DFT results

* La5 O9 Y1 (space group Cm, monoclinic), neutral lithium interstitial, supercell of 30 atoms: GGA-PBEsol calculated widest gap near the Fermi level 3.196 eV, calculated gap between filled and empty levels 0.250 eV
* Al1 As6 Ga3 In2 (space group Cm, monoclinic): HSE06+D3(BJ) calculated widest gap near the Fermi level 1.166 eV, calculated gap between filled and empty levels 1.166 eV
* Ge1 O8 Sn3 (space group P2/m, monoclinic): HSE06@PBE calculated widest gap near the Fermi level 2.710 eV, calculated gap between filled and empty levels 2.710 eV
* Cd3SSeTe (space group P3m1), neutral Te vacancy, 24-atom cell: GGA-PBEsol calculated widest gap near the Fermi level 0.650 eV, calculated gap between filled and empty levels 0.650 eV
* WTe2, sheet: DFT-LDA calculated widest gap near the Fermi level 1.264 eV, calculated gap between filled and empty levels 1.264 eV
* Cs2NaAlCl6 (space group Fm-3m): GGA-PBEsol calculated widest gap near the Fermi level 4.077 eV, calculated gap between filled and empty levels 4.077 eV
* alpha-Si₃N₄ (space group P31c, trigonal), oxygen-on-nitrogen substitution (site 2 of 4), substitution level 1/16: B3LYP calculated widest gap near the Fermi level 5.325 eV, calculated gap between filled and empty levels 0.000 eV [experiment: undoped Si3N4 (P31c): optical gap 5.6 eV (powder, diffuse reflectance edge)]
* CuPt-ordered GaAlAs2 (space group R3m): PW91 calculated widest gap near the Fermi level 0.978 eV, calculated gap between filled and empty levels 0.978 eV